Calculated properties

We ran PET-OMat-S (machine-learned potential) on intermetallic FeMo2 (P-3m1) (P-3m1 order with 67% unlike pairs) and found that its formation energy is 0.16 eV/atom.

When the titanium tin sulfide TiSnS4 (I-4) (-3% uniaxial strain along [001]) is calculated with PBEsol, the energy relative to the unstrained cell is 1.361 meV/atom and the uniaxial stress, positive in tension is -0.535 GPa.

We ran rev-vdW-DF2 on alpha-GeS and found that its lattice constant a is 10.57 Å, its lattice constant b is 3.685 Å, its lattice constant c is 4.278 Å, its density is 4.175 g/cm³, its mean distance to the nearest neighbour is 2.460 Å and its shortest distance from Ge to its first shell of neighbours is 2.460 Å. Experiment gives it a = 10.44, b = 3.65, c = 4.3 Å (diffraction, on the paper's own axes) and a density of 4.24 g/cm³ (single crystal, 298 K).

When WC-type MoN (+1.6% biaxial strain in the (0001) plane) is calculated with PET-MAD-S 1.6 (machine-learned potential) (remark: without LO-TO splitting), the highest zone-center phonon is 395 cm-1.